DFT results

| formula | space group | system | method | cell volume per atom [Å3/atom] | expt. |
|---|---|---|---|---|---|
| wurtzite AlN | - | at p = 2.5 GPa | DFT-PBE | 10.5 | AlN (P63mc) at ambient pressure: volume 10.43 Å³/atom (diffraction) |
| K2BiSbO6 | R3 | - | MACE-MPA-0 (machine-learned potential) | 16.9 | - |
| W3SnC | Pm-3m | - | SevenNet-l3i5 (machine-learned potential) | 15.3 | - |
| InGa2AlS6 | R3 | - | SevenNet-l3i5 (machine-learned potential) | 19.5 | - |
| CrPb2O5 | C2/m | +1.6% uniaxial strain along [100] | PET-MAD-S 1.6 (machine-learned potential) | 16.4 | unstrained CrPb2O5 (C2/m): volume 15.86 Å³/atom (diffraction) |
| ZrSiO4 | I41/amd | -4.5% strain applied along the [110] axis | DFT-PBE | 11.0 | unstrained ZrSiO4 (I41/amd): volume 10.97 Å³/atom (diffraction) |
| HfZr3S8 | I-42m | at p = 0.5 GPa | PET-MAD-S 1.6 (machine-learned potential) | 21.0 | - |
| Co2MoVP4 | P-6m2 | - | DFT (LDA) | 12.4 | - |
| GaAlNP | Pmm2 | -1% isotropic strain within the (010) plane | DFT-PBE | 15.3 | - |
| SmMn4Ge2 | Pnnm | - | DFT-PBE | 15.5 | - |
| Ni3Fe | C2/m | +1% isotropic strain within the (001) plane | MACE-MPA-0 (machine-learned potential) | 11.3 | unstrained Ni3Fe (Pm-3m): volume 11.14 Å³/atom (diffraction) |
| Pb3CdSSe3 | R3m | +2% biaxial strain in the (0001) plane | DFT-PBE | 28.5 | - |